Computed values

Compound; Symmetry; Case; Theory; Remark; Highest zone-center phonon [cm-1]; lab value
TiRh4Zn2Al; P4/mmm; -; GGA-PBEsol; without LO-TO splitting; 328; -
Cu3PSe4; I-42m; -; LDA+U; without LO-TO splitting; 391; -
BaSrCa2P2O; I4mm; -1% [001] uniaxial strain; HSE06 hybrid DFT; without LO-TO splitting; 377; -
SnSi3; P2/m; -; r2SCAN meta-GGA; without LO-TO splitting; 475; -
CdGa4Bi4Te; R3m; -; GGA-PBEsol; without LO-TO splitting; 191; -
AgIn3As2S2; P-4m2; -; MACE-MPA-0 (machine-learned potential); without LO-TO splitting; 265; -
Bi3AsSe6; R3m; biaxial ε∥ = -1%, (0001) plane; rVV10; without LO-TO splitting; 196; -
TaSe2; R-3m; +2.25% shear strain between [1-100] and [11-20]; HSE06+D3(BJ); without LO-TO splitting; 289; -
wurtzite CdS; P63mc; +1% [0001] uniaxial strain; r2SCAN meta-GGA; without LO-TO splitting; 294; CdS (F-43m): highest zone-centre phonon = 246 cm⁻¹ (film, 4.1 nm, 100 K, in situ resonant Raman)
SrYCuS3; Cmcm; -; DFT-LDA; without LO-TO splitting; 316; -
SnSe; P63mc; -; r2SCAN+rVV10; without LO-TO splitting; 209; -
CaTiPt2Sn; I-4m2; lattice fixed to that of CaTiPt2Al; HSE06 hybrid DFT; without LO-TO splitting; 272; -
LiVI3; P63/mmc; -; GGA-PBEsol; "not the ground state; without LO-TO splitting"; 249; -
VSnO2; R-3m; -; r2SCAN meta-GGA; without LO-TO splitting; 543; -
YbOCl; R-3m; -; r2SCAN+D3(BJ); "doubtful: two programs disagree under rVV10; without LO-TO splitting"; 466; -
RbLi5Bi2; P3m1; -; GGA-PBEsol; without LO-TO splitting; 426; -